Calculated properties

orthorhombic KCuF₅ (Immm) | DFT-r2SCAN (remark: has imaginary modes; without LO-TO splitting) | ω_max(Γ): 664 cm^-1
orthorhombic silver thiocyanate (Pnnm) | DFT-r2SCAN | vibrational contribution to the free energy at 50 K: 72 meV per atom | vibrational contribution to the free energy at 100 K: 66 meV per atom | vibrational contribution to the free energy at 200 K: 45 meV per atom | vibrational contribution to the free energy at 298 K: 15 meV per atom | vibrational contribution to the free energy at 600 K: -113 meV per atom | vibrational contribution to the free energy at 1000 K: -337 meV per atom
orthorhombic GaAl₄Sb₅ (Imm2) | DFT-r2SCAN | conduction band edge slope dE_c/dT at 300 K with fixed lattice parameters: -0.18 meV/K | zero-point renormalization of the conduction band minimum at fixed lattice parameters: -21 meV | electron–phonon renormalisation of the conduction band minimum at 300 K with fixed lattice parameters: -63 meV
hcp zinc (P6₃/mmc) | DFT-r2SCAN | Zn RMS displacement per axis at 0 K: 0.050 angstrom
monoclinic ZnGeAsP (Cc) | DFT-r2SCAN (remark: signs depend on the cell's orientation) | Pockels coefficient r53: 0.19 pm/V | Pockels coefficient r62: 0.18 pm/V | Pockels coefficient r31: 0.14 pm/V | Pockels coefficient r33: -0.04 pm/V
tetragonal lanthanum oxyfluoride (P4/nmm), free holes | r2SCAN + spin-orbit coupling | maximum power factor divided by relaxation time at 300 K: 35 ×10¹⁰ W/(m K² s) | maximum power factor divided by relaxation time at 600 K: 53 ×10¹⁰ W/(m K² s) | maximum power factor divided by relaxation time at 900 K: 57 ×10¹⁰ W/(m K² s)
tetragonal LaIrP (I4₁md) | PBEsol + spin-orbit coupling | energy below which phonons contribute half of the electrical resistivity at 77 K: 11 meV
orthorhombic CaAl₂Se₄ (Cccm) | r2SCAN+rVV10 | Ca a-axis RMS displacement at 298 K: 0.144 angstrom | rms displacement u_rms of Ca along [010] at T = 298 K: 0.125 angstrom | u_rms of Ca along c at 298 K: 0.119 angstrom | Al a-axis RMS displacement at 298 K: 0.083 angstrom | rms displacement u_rms of Al along [010] at T = 298 K: 0.109 angstrom | u_rms of Al along c at 298 K: 0.112 angstrom
Ga2GeS (I-42d), electrons | r2SCAN + spin-orbit coupling | highest power factor normalised by the relaxation time at 300 K with a Seebeck coefficient of magnitude no less than 100 microvolts per K: 1.2 ×10¹⁰ W/(m K² s) | highest power factor normalised by the relaxation time at 600 K with a Seebeck coefficient of magnitude no less than 100 microvolts per K: 37 ×10¹⁰ W/(m K² s)
rhombohedral BaSi(BO₃)₂ (R3̄) | DFT-r2SCAN | cV(298 K): 0.523 J/(g K)
Mg4IrCu (I422) | PBEsol + spin-orbit coupling | electron-phonon resistivity at 300 K: 21.0 μΩ cm
orthorhombic CaHf₂WO₈ (Cmmm) | DFT-r2SCAN | static dielectric constant ε0: 40.3
hexagonal ZrRe₂ (P6₃/mmc) | PBEsol + spin-orbit coupling | plasma frequency ωp: 3.3 eV | rms Fermi velocity √⟨v_F²⟩: 0.27 ×10⁶ m/s | ω_log: 15 meV | ħω̄_2: 17 meV | product λ⟨ω²⟩ of electron-phonon coupling strength and mean-square phonon energy: 240 meV² | phonon energy at 50% of the integrated e-ph coupling strength λ: 15 meV
cubic aluminum phosphide | DFT-HSE06 | clamped-ion dielectric permittivity ε(∞): 7.22 | optical index n: 2.69 | birefringence Δn: 0.000 | sub-bandgap reflectance: 0.209 | electronic polarisability: 6.62 Å³ per formula unit [measured: electronic permittivity = 7.54, refractive index = 3.03 (near the band-gap wavelength)]
Mn₃PdN antiperovskite | DFT-r2SCAN (remark: without LO-TO splitting) | ω_max(Γ): 613 cm^-1
3R-molybdenum disulfide, at T = 300 K | r2SCAN+rVV10 | 3rd-order/2nd-order force ratio in percent for thermal displacements with classical statistics: 11 | four-phonon percentage of the total scattering rate of heat-carrying phonons: 2 | 100 × κC/(κP + κC): 0.00
ilmenite-type NiMnO₃ (R3̄) | PBEsol+U | highest infrared-active longitudinal optical mode frequency: 683 cm^-1
monoclinic lanthanum oxyorthosilicate | DFT-r2SCAN | frequency of the highest phonon mode: 987 cm^-1 | highest long-wavelength LO phonon frequency ωLO: 987 cm^-1 | average phonon frequency ⟨ω⟩: 373 cm^-1 | first-moment Debye temperature: 715 K | largest phonon band gap: 223 cm^-1 | zero-point energy: 69.3 meV per atom
cubic BiRhS (P2₁3) | DFT-r2SCAN (remark: signs depend on the cell's orientation) | r41^ion: 0.29 pm/V
trirutile Cr₂MoO₆, at T = 300 K | r2SCAN+U | cutoff frequency for 50% of the phonon heat transport: 94 cm^-1 | cutoff frequency for 90% of the phonon heat transport: 254 cm^-1
triclinic C₆H₆CdN₄O₄ (P1̄), negative charge carriers (e⁻) | r2SCAN + spin-orbit coupling (remark: The electrons are so heavy that they may hop rather than move in bands, which the calculation assumes) | maximum power factor divided by relaxation time at 300 K: 4.5 ×10¹⁰ W/(m K² s) | maximum power factor divided by relaxation time at 600 K: 3.8 ×10¹⁰ W/(m K² s) | maximum power factor divided by relaxation time at 900 K: 4.2 ×10¹⁰ W/(m K² s)
triclinic CaRuO₄ (P1̄), at T = 600 K | DFT-r2SCAN | frequency at 50% cumulative lattice thermal conductivity for 100 nm grains: 75 cm^-1 | frequency at 90% cumulative lattice thermal conductivity for 100 nm grains: 298 cm^-1
rhombohedral CdInPS (R3m), free holes | HSE06 + spin-orbit coupling | Seebeck coefficient (1e+18 cm⁻³ doping, 900 K): 656 μV K⁻¹ | Seebeck coefficient (1e+19 cm⁻³ doping, 900 K): 459 μV K⁻¹ | Seebeck coefficient (1e+20 cm⁻³ doping, 900 K): 269 μV K⁻¹ | Seebeck coefficient (1e+21 cm⁻³ doping, 900 K): 114 μV K⁻¹
cubic BaPtP (P2₁3) | DFT-r2SCAN | TCR at 300 K: 0.37 % per K | electrical resistivity at 77 K: 21 μΩ cm | resistivity of a 8 nm nanowire along the most favorable of the three axes at 300 K: 200 μΩ cm | current-weighted carrier mean free path ℓ (300 K): 4.8 nm | Drude relaxation time at 300 K: 13 fs | Wiedemann–Franz estimate of κe at T = 300 K: 5.4 W/mK
orthorhombic Ag₂CdGeS₄ (Pna2₁) | DFT-r2SCAN | piezoelectric stress coefficient e33 maximized over crystal orientation: 0.41 C/m2 | highest longitudinal piezoelectric charge constant d: 9.1 pC/N | largest shear piezoelectric strain coefficient: 15.7 pC/N | hydrostatic charge coefficient dh (absolute value): 1.2 pC/N | largest longitudinal open-circuit electric field per unit uniaxial stress: 102 mV m/N | square of the maximum thickness-mode electromechanical coupling factor: 2.0 %
rhombohedral La₂TeF₄ (R3̄m) | DFT-r2SCAN | clamped-ion dielectric permittivity ε(∞): 4.65 | ionic part of the relative permittivity: 11.4 | optical index n: 2.16 | birefringence Δn: 0.135 | sub-bandgap reflectance: 0.134 | electronic polarisability: 16.6 Å³ per formula unit
B2 cadmium oxide | r2SCAN + spin-orbit coupling (remark: The undoped crystal's own electrons and holes change the coefficient by 10 μV/K or more up to 10²¹ per cm³ at 300 K, up to 10²¹ at 600 K and up to 10²¹ at 900 K, and the second set's often at heavier doping and lower temperature too. Those values hang on the overlap, and on giving electrons and holes the same relaxation time. r2SCAN can close a real gap. HSE06 gives these bands no gap) | undoped Seebeck coefficient α at 300 K (scattering rate ∝ DOS): -110 μV K⁻¹ | undoped Seebeck coefficient α at 600 K (scattering rate ∝ DOS): -53 μV K⁻¹ | undoped Seebeck coefficient α at 900 K (scattering rate ∝ DOS): -36 μV K⁻¹
ilmenite-type TlSbO3 (R-3), holes | r2SCAN + spin-orbit coupling | Seebeck coefficient (1e+18 cm⁻³ doping, 300 K): 471 μV K⁻¹ | Seebeck coefficient (1e+19 cm⁻³ doping, 300 K): 277 μV K⁻¹ | Seebeck coefficient (1e+20 cm⁻³ doping, 300 K): 110 μV K⁻¹ | Seebeck coefficient (1e+21 cm⁻³ doping, 300 K): 51 μV K⁻¹
monoclinic Sr₃Ti₂MoO₉ (C2/m) | r2SCAN+U and PBEsol+U | highest infrared-active longitudinal optical mode frequency: 817 cm^-1
hexagonal rubidium disulfide (P6̄2m), negative charge carriers (e⁻) | r2SCAN + spin-orbit coupling | Seebeck coefficient (1e+18 cm⁻³ doping, 300 K): -464 μV K⁻¹ | Seebeck coefficient (1e+19 cm⁻³ doping, 300 K): -270 μV K⁻¹ | Seebeck coefficient (1e+20 cm⁻³ doping, 300 K): -108 μV K⁻¹ | Seebeck coefficient (1e+21 cm⁻³ doping, 300 K): -47 μV K⁻¹
orthorhombic Ti₃SnO₈ (Immm) | DFT-r2SCAN | enthalpy of formation: -2.92 eV/atom
marcasite-type osmium diphosphide | DFT-r2SCAN | Fröhlich α (electrons): 0.381 | e⁻ polaron binding energy: 18 meV | electron-polaron mass m_pol: 0.79 m0 | Fröhlich electron-phonon coupling parameter for holes: 0.424 | hole polaron stabilization energy: 20 meV | polaron mass for holes: 0.96 m0